Calculated properties

We ran Boltzmann equation in r2SCAN+rVV10 on molybdenum(IV) telluride (R3m, no. 160) (remark: relaxed again to a volume 12% larger than its try's) and found that its relative coherence contribution to the lattice thermal conductivity at 300 K (BTE, r2SCAN) is 0.11 %, its ratio of κL in the most conductive direction to that in the least conductive at 300 K (Boltzmann transport, r²SCAN) is 12.39, its κ_lat along the lowest-conductivity axis (T = 300 K, BTE, r²SCAN) is 2.09 W m⁻¹ K⁻¹, its mean relative spectral width of the phonon modes at 300 K from Boltzmann transport theory at the r²SCAN level is 0.40 % and its average lattice thermal conductivity at 300 K from the Boltzmann transport equation with r2SCAN is 17.95 W m⁻¹ K⁻¹. When MoTe2 (P63/mmc) is measured, the thermal conductivity is 2.5 W/(m K) (single crystal, along c, 300 K, TDTR).
When La₃Ge₂Cl (Immm, no. 71) is calculated with Boltzmann equation in r2SCAN, the relative coherence contribution to the lattice thermal conductivity at 300 K (BTE, r2SCAN) is 1.40 % and the mean relative spectral width of the phonon modes at 300 K from Boltzmann transport theory at the r²SCAN level is 1.08 %.